| Crystal | Space group | System | Method | V/N [Å^3/atom] | expt. |
|---|---|---|---|---|---|
| A7 Sb | - | at 0.5 GPa | PBE+D3(BJ) | 30.1 | Sb (R-3m) at ambient pressure: volume 30.14 Å³/atom (diffraction) |
| Rh3LuB | #221 | - | PET-OMAD-S (machine-learned potential) | 14.0 | volume 13.99 Å³/atom (diffraction) |
| HgNa2O2 | #139 | - | GGA-PBEsol | 15.4 | volume 15.58 Å³/atom (diffraction) |
| double perovskite WMgBa2O6 | #225 | at 10 GPa | PET-OMat-S (machine-learned potential) | 13.0 | WMgBa2O6 (Fm-3m) at ambient pressure: volume 13.35 Å³/atom (diffraction) |
| SnGaAg | #160 | - | PET-MAD-S 1.6 (machine-learned potential) | 21.0 | - |
| osbornite (TiN) | - | - | GGA-PBEsol | 9.3 | volume 9.49 Å³/atom (diffraction) |
| wurtzite ZnO | #186 | +1.5% uniaxial strain along [0001] | GGA-PBEsol | 11.8 | unstrained ZnO (P63mc): volume 11.90 Å³/atom (293 K, diffraction) |
| Sc2InN3 | #156 | - | GGA-PBEsol | 14.6 | - |
| hexagonal Na3Sb | P63/mmc | - | GGA-PBE | 30.0 | volume 29.48 Å³/atom (diffraction) |
| SnNi2Ag | #225 | - | r²SCAN | 14.4 | - |
| T2-MgAl2C2 | P-3m1 | at 4 GPa | GGA-PBEsol | 11.1 | MgAl2C2 (P-3m1) at ambient pressure: volume 11.49 Å³/atom (298 K, diffraction) |
| Sc4SeN3 | #221 | - | PET-OMAD-S (machine-learned potential) | 13.4 | - |
| LuNi2 Laves phase | Fd-3m | - | r²SCAN | 14.3 | volume 14.69 Å³/atom (diffraction) |
| α-MgH2 | #136 | - | PET-MAD-S 1.6 (machine-learned potential) | 10.0 | volume 10.27 Å³/atom (diffraction) |
| CsCl-type RuSi | Pm-3m | - | r²SCAN | 12.3 | - |
| beta-cristobalite SiO2 | I-42d | -4.5% biaxial strain in the (110) plane | BKS (force field) | 15.2 | unstrained SiO2 (P3221): volume 13.03 Å³/atom (diffraction) |